Calculated properties

## TaWTiRu in F-43m, on the lattice of TaWMoRu
MACE-MPA-0 (machine-learned potential) results
G_Hill: 77.15 GPa
aggregate Young's modulus Y (VRH): 211.1 GPa
c11: 372.9 GPa
c12: 214.4 GPa
c44: 75.81 GPa
ν_VRH: 0.368

## cubic CaNiF3 (calcium nickel fluoride) in Pm-3m
r²SCAN results
enthalpy of formation: -2.43 eV/atom

## trigonal In2AlN3 (indium aluminum nitride) in P-3m1
GW (G0W0 from PBEsol) results
computed lowest direct band-gap energy E_dir: 1.970 eV

## hexagonal LiO in P63/mmc, +1.5% biaxial strain in the (11-20) plane
HSE06@PBE results
computed lowest direct band-gap energy E_dir: 4.332 eV
experiment: unstrained LiO (P63/mmc): optical gap = 3.0 eV (powder, 295 K, UV/Vis diffuse reflectance)

## rhombohedral AlBNAs in R3m
rev-vdW-DF2 results
remark: without LO-TO splitting
top zone-centre optical mode: 843 cm⁻¹

## Li2AuGa in F-43m
PET-OMAD-S (machine-learned potential) results
compression modulus: 67 GPa

## Heusler HfCu2Al in Fm-3m
PET-OMAD-S (machine-learned potential) results
longitudinal wave speed c_L in a polycrystal: 4.461 km s⁻¹
v_t (polycrystal): 2.110 km s⁻¹
elastic Debye temperature θ_D: 290.2 K

## L12 scandium trialuminide
LAK results
V/N: 17.2 Å3/atom

## KF in Fm-3m, +2% biaxial strain in the (001) plane
PBE0@PBE results
computed lowest direct band-gap energy E_dir: 8.998 eV
experiment: unstrained KF (rock-salt, Fm-3m): band gap = 11.0 eV (approximate)

## hcp magnesium in P63/mmc
r²SCAN results
V/N: 22.6 Å3/atom
experiment: volume = 23.24 Å³/atom (diffraction)

## cubic rhenium trioxide, uniaxial [110] strain of -0.75%
GGA-PBEsol results
frequency of the lowest Γ-point optical mode (negative values denote imaginary frequencies): 365.9 cm⁻¹
e-ph coupling constant: 0.185
electronic mean free path at T = 300 K: 28.34 nm

## cubic SrCa3Te4 (strontium calcium telluride) in Pm-3m
GGA-PBEsol results
electron effective mass m*: 0.33 m_e

## half-Heusler titanium nickel tin in F-43m
GGA-PBEsol results
direction-averaged hole mass m_h (harmonic mean): 0.924 m_e
G_Hill: 74.02 GPa
aggregate Young's modulus Y (VRH): 188.3 GPa
c11: 243.5 GPa
c12: 84.90 GPa
c44: 70.68 GPa
experiment: shear modulus = 67.5 GPa (half-Heusler, isotropic polycrystal, printed as c44, RUS), Young's modulus = 171.6 GPa (half-Heusler, polycrystal, hot-pressed, RUS)

## hexagonal lead telluride (PbTe) in P-6m2
GGA-PBE results
enthalpy of formation: -0.28 eV/atom
experiment: PbTe (altaite, Fm-3m): formation enthalpy = -70.91 kJ/mol (298 K)

## GaAlP2 in R3m
GGA-PBEsol results
frequency of the lowest Γ-point optical mode (negative values denote imaginary frequencies): 89.85 cm⁻¹
κ_l,avg (300 K): 48.20 W/(m K)
lattice thermal conductivity κ_⊥ (normal to c) at 300 K: 52.32 W/(m K)
lattice thermal conductivity parallel to c (300 K): 39.95 W/(m K)
directionally averaged lattice thermal conductivity at 300 K without isotope scattering: 49.38 W/(m K)

## tetragonal PbFBr in P4/nmm
GGA-PBEsol results
c33: 47.79 GPa
c44: 21.35 GPa
ν_VRH: 0.325
longitudinal wave speed c_L in a polycrystal: 3.058 km s⁻¹
v_t (polycrystal): 1.556 km s⁻¹
elastic Debye temperature θ_D: 186.5 K